First-principles data

Calculations on cubic spinel ZnIn<sub>2</sub>O<sub>4</sub> with DFT-HSE06 yield a calculated band gap of 3.0 eV.

Calculations on Tl2SrF4 [I4/mmm] with rev-vdW-DF2 yield a ρ<sub>calc</sub> of 6.66 g/cm^3 and a decomposition energy ΔE<sub>d</sub> (compound minus competing phases) of 11 meV per atom.

With DFT-r2SCAN, we obtain for the osmium platinum phosphide OsPtP<sub>4</sub> [P2<sub>1</sub>] a volume per atom of 16 Å^3/atom.

Calculations on the aluminum rhodium oxide AlRhO<sub>3</sub> [P6<sub>3</sub>/mmc] (temperature: 300) with DFT-HSE06 yield a largest principal value of the lattice thermal conductivity tensor at 300 K (HSE06, phonon BTE) of 133.71 W/mK, an average isotopically pure lattice thermal conductivity at 300 K (BTE, HSE06) of 102.34 W/mK, a four-phonon scattering fraction for heat-carrying phonons at 300 K (BTE, HSE06) of 1.9 %, a κ-weighted median phonon MFP (HSE06, BTE, 300 K) of 110.3 nm, a 300 K lattice thermal conductivity (LTC) along a from the Peierls–Boltzmann equation using HSE06 of 133.71 W/mK and a lattice thermal conductivity along the b axis at 300 K from the Boltzmann transport equation with HSE06 of 133.71 W/mK.

With HSEsol, we obtain for the magnesium beryllium sulfide Mg<sub>3</sub>BeS<sub>4</sub> [P-43m] a volume per atom of 20 Å^3/atom.

Calculations on Rb<sub>2</sub>SnBr<sub>2</sub>F<sub>2</sub> [Pnma] with r²SCAN+rVV10 yield a ρ<sub>calc</sub> of 4.10 g/cm^3, a decomposition energy ΔE<sub>d</sub> (compound minus competing phases) of 21 meV per atom and a cohesive energy of 3.58 eV/atom.

Calculations on intermetallic Li<sub>2</sub>PdPt [P-6m2] (spin-orbit: if heavy) with the bands' velocities (r²SCAN, with PBEsol's spin-orbit correction) yield a Drude plasma energy at the r2SCAN level, with any correction for the spin-orbit interaction of 6.27 eV.

With DFT-r2SCAN, we obtain for TaIrPtAu [I-4m2] a ΔE<sub>f</sub> of -0.5 eV/atom.

Calculations on the magnesium sulfide MgS [P4<sub>2</sub>/mnm] (temperature: 300) with DFT-r2SCAN yield a largest principal value of the r2SCAN BTE lattice thermal conductivity tensor at 300 K of 26.16 W/mK, a lattice contribution to the thermal conductivity at 300 K (directional average, single isotope per element, r2SCAN + BTE) of 21.74 W/mK, a four-phonon scattering fraction for heat-carrying modes at 300 K from the Boltzmann transport equation with r2SCAN of 12.1 %, a thermal-conductivity-weighted median phonon mean free path at 300 K from r2SCAN BTE calculations of 56.0 nm, an a-axis lattice thermal conductivity at 300 K (r2SCAN, phonon BTE) of 18.39 W/mK and a lattice thermal conductivity along the b axis at 300 K (BTE, r2SCAN) of 18.39 W/mK.

Calculations on LiBaYCd<sub>3</sub>Sb<sub>4</sub> [P2<sub>1</sub>/m] with DFT-r2SCAN yield a ρ<sub>calc</sub> of 5.90 g/cm^3, a decomposition energy ΔE<sub>d</sub> (compound minus competing phases) of 32 meV per atom and a cohesive energy of 2.85 eV/atom.

Calculations on CsMnBi [P4/nmm] with r²SCAN+rVV10 yield a volume per atom of 35 Å^3/atom.

In the lab, FeB4 (Pnnm) shows a volume of 7.28 Å³/atom (diffraction). Calculations on FeB4 [Pnnm] with DFT-r2SCAN yield a volume per atom of 7 Å^3/atom.

With DFT-r2SCAN, we obtain for CdMnS2 [P3m1] a magnetic moment of 0.0 Bohr magnetons per atom.

With r²SCAN+rVV10, we obtain for Mg2RuB6 [Pbam] a ΔE<sub>f</sub> of -0.3 eV/atom.

With phonons alone in r²SCAN, at 300 K, we obtain for intermetallic BaCu [P6<sub>3</sub>/mmc] (spin-orbit: if heavy) a phonon-limited electrical resistivity at 300 K of 32.09 uOhm cm and an electron mean free path λ at 300 K (r2SCAN, with any SOC correction) of 11.1 nm.

With r²SCAN+rVV10, we obtain for BNH [C2/m] a volume per atom of 9 Å^3/atom.